According to PET-OMat-S (machine-learned potential), Be2Zn3Se2Te3 [R3m] (remark: without LO-TO splitting) has a maximum zone-center phonon frequency (no LO-TO splitting) of 481 cm^-1.
At the EAM (force field) level, Ag7Cu [P4/mmm] (remark: without LO-TO splitting) shows a maximum zone-center phonon frequency (no LO-TO splitting) of 197 cm^-1.
At the MACE-MPA-0 (machine-learned potential) level, Hf3FeRh2 [P4/mmm] (remark: without LO-TO splitting) shows a maximum zone-center phonon frequency (no LO-TO splitting) of 178 cm^-1.
According to PET-OMat-S (machine-learned potential), CaTiMnP2 [I-4m2] (remark: doubtful: it relaxed to a cell whose proportions differ from the given one's by over 8%; without LO-TO splitting) has a maximum zone-center phonon frequency (no LO-TO splitting) of 392 cm^-1.
At the EAM (force field) level, Ni7Al [I4/mmm] (remark: without LO-TO splitting) shows a maximum zone-center phonon frequency (no LO-TO splitting) of 338 cm^-1.
At the PET-MAD-S 1.6 (machine-learned potential) level, K4AuI2Cl [P-1] (remark: without LO-TO splitting) shows a maximum zone-center phonon frequency (no LO-TO splitting) of 152 cm^-1.
According to DFT (PBEsol), LaAu2Hg2 [I4/mmm] (remark: without LO-TO splitting) has a maximum zone-center phonon frequency (no LO-TO splitting) of 156 cm^-1.
At the rVV10 level, C14H14B2N2O12Pt [P-1] (remark: without LO-TO splitting) shows a maximum zone-center phonon frequency (no LO-TO splitting) of 3422 cm^-1.
According to MEAM (force field), CrCo2 [Cmcm] (remark: without LO-TO splitting) has a maximum zone-center phonon frequency (no LO-TO splitting) of 241 cm^-1.
At the SevenNet-0 (machine-learned potential) level, Cd7S3Te4 [R3m] (remark: without LO-TO splitting) shows a maximum zone-center phonon frequency (no LO-TO splitting) of 253 cm^-1.
According to MACE-MPA-0 (machine-learned potential), TiSi [Cmmm] (+1% uniaxial strain along [001]) (remark: without LO-TO splitting) has a maximum zone-center phonon frequency (no LO-TO splitting) of 367 cm^-1.
At the DFT (PBEsol) level, W2Pt4Ni3 [C2/m] (remark: without LO-TO splitting) shows a maximum zone-center phonon frequency (no LO-TO splitting) of 236 cm^-1.
At the MACE-MPA-0 (machine-learned potential) level, Mg4Nb2O9 [P321] (P321 order with 50% unlike pairs) (remark: without LO-TO splitting) shows a maximum zone-center phonon frequency (no LO-TO splitting) of 783 cm^-1.
At the MACE-MPA-0 (machine-learned potential) level, Sr2GeO2Te2 [C2/m] (remark: without LO-TO splitting) shows a maximum zone-center phonon frequency (no LO-TO splitting) of 538 cm^-1.
At the PET-MAD-S 1.6 (machine-learned potential) level, BaAgCl6 [R-3m] (remark: without LO-TO splitting) shows a maximum zone-center phonon frequency (no LO-TO splitting) of 268 cm^-1.
According to DFT (PBEsol), CoPdGeSi3 [R3m] (remark: without LO-TO splitting) has a maximum zone-center phonon frequency (no LO-TO splitting) of 362 cm^-1.
At the MACE-MPA-0 (machine-learned potential) level, Mn2Fe5Pt3 [P2/m] (remark: without LO-TO splitting) shows a maximum zone-center phonon frequency (no LO-TO splitting) of 243 cm^-1.
According to MACE-MPA-0 (machine-learned potential), TiNiGe4 [F222] (remark: without LO-TO splitting) has a maximum zone-center phonon frequency (no LO-TO splitting) of 287 cm^-1.
According to EAM (force field), PdPt2Ni8 [C2/m] (remark: without LO-TO splitting) has a maximum zone-center phonon frequency (no LO-TO splitting) of 276 cm^-1.
At the SevenNet-0 (machine-learned potential) level, Rb2NbO3F [I4mm] (remark: without LO-TO splitting) shows a maximum zone-center phonon frequency (no LO-TO splitting) of 782 cm^-1.
At the SevenNet-l3i5 (machine-learned potential) level, ordered Ba0.25Sr0.75AuSi [C2/m] (remark: without LO-TO splitting) shows a maximum zone-center phonon frequency (no LO-TO splitting) of 294 cm^-1.
At the DFT (PBEsol) level, BiPb2NbO6 [Amm2] (remark: without LO-TO splitting) shows a maximum zone-center phonon frequency (no LO-TO splitting) of 779 cm^-1.
According to DFT (PBEsol), CsClF [I4/mmm] (remark: without LO-TO splitting) has a maximum zone-center phonon frequency (no LO-TO splitting) of 407 cm^-1.
At the PET-OMat-S (machine-learned potential) level, Be3HgZn3S7 [R3m] (remark: without LO-TO splitting) shows a maximum zone-center phonon frequency (no LO-TO splitting) of 612 cm^-1.
According to PET-OMat-S (machine-learned potential), Pb2CaNP [P4/mmm] (remark: without LO-TO splitting) has a maximum zone-center phonon frequency (no LO-TO splitting) of 393 cm^-1.
At the PET-OMAD-S (machine-learned potential) level, β-brass (CuZn) [Pm-3m] (biaxially strained by +1.5% in the (111) plane, cell otherwise fixed) (remark: without LO-TO splitting) shows a maximum zone-center phonon frequency (no LO-TO splitting) of 201 cm^-1.
At the SevenNet-0 (machine-learned potential) level, NbWCo9Cu [R3m] (remark: without LO-TO splitting) shows a maximum zone-center phonon frequency (no LO-TO splitting) of 266 cm^-1.
At the r2SCAN meta-GGA level, Pd4NiCuSn2 [Pmmm] (+3% shear strain between [010] and [001]) (remark: without LO-TO splitting) shows a maximum zone-center phonon frequency (no LO-TO splitting) of 219 cm^-1.
At the DFT (PBEsol) level, C40 CrSi2 (-1% uniaxial deformation along [0001]) (remark: without LO-TO splitting) shows a maximum zone-center phonon frequency (no LO-TO splitting) of 491 cm^-1. As measured, unstrained CrSi2 (P6422) has a highest zone-centre phonon of 456 cm⁻¹ (single crystal, 295 K, circularly polarised Raman).
According to r2SCAN meta-GGA, SrAuP [I-4m2] (remark: without LO-TO splitting) has a maximum zone-center phonon frequency (no LO-TO splitting) of 300 cm^-1.
According to PET-OMat-S (machine-learned potential), MnPt5Co6 [Cmmm] (remark: without LO-TO splitting) has a maximum zone-center phonon frequency (no LO-TO splitting) of 262 cm^-1.
At the r2SCAN+D3(BJ) level, C32H22Br2O2 [P-1] (remark: without LO-TO splitting) shows a maximum zone-center phonon frequency (no LO-TO splitting) of 3205 cm^-1.